r2SCAN run on YNb2Os3 (P4/mmm) finished: largest atomic moment = 0.23 μB, magnetisation = 0.00 T, size of the spin polarisation at Fermi level = 0.0 %, lead of parallel spins over the best other order = -11 meV per magnetic atom
r²SCAN+U run on CuMn2F6 (P1) finished: net moment = 0.44 μB/atom
r²SCAN+D4 run on TaXeF7 (P1) finished: calculated band gap = 3.91 eV
r²SCAN+rVV10 run on Cs2MgSiTe4 (I-42m) finished: net moment = 0.00 μB/atom
PBE run on Ti15Ga2Sn3 (R3m) finished: volume = 17.4 Å³/atom
HSE06 run on matlockite-type PbBrF finished: calculated band gap = 3.59 eV
r²SCAN+rVV10 run on antiperovskite Pr3InN (Pm-3m) (remark: 4f levels left out) finished: calculated band gap = 0.00 eV
r²SCAN+rVV10 run on RaPbF4 (P4/nmm) finished: energy of formation = -3.34 eV/atom
r2SCAN run on ReO(PO4) (C2/c) finished: bulk modulus = 90 GPa
HSE06 run on K2ZnTe2 (Imm2) finished: calculated least direct gap = 1.37 eV; vs lab value: K2ZnTe2 (Ibam): band gap = 3.0 eV (powder, optical)
r2SCAN run on Pr2CuGaO6 (P21/c) (remark: 4f moments left out) finished: largest atomic moment = 1.00 μB, magnetisation = 0.00 T, lead of parallel spins over the best other order = -32 meV per magnetic atom
HSE06 run on NaLuF4 (P3) finished: calculated band gap = 9.55 eV
HSEsol run on SbI3Cl6 (C2/m) finished: calculated band gap = 2.34 eV
r2SCAN run on K4Au5Sn (C2/m), non-spin-polarized finished: volume = 28.9 Å³/atom
r2SCAN run on LuNiGa2 (Cmcm) finished: volume = 16.2 Å³/atom
HSE06 run on Li2ZnTiO4 (Pmn21) finished: calculated band gap = 6.01 eV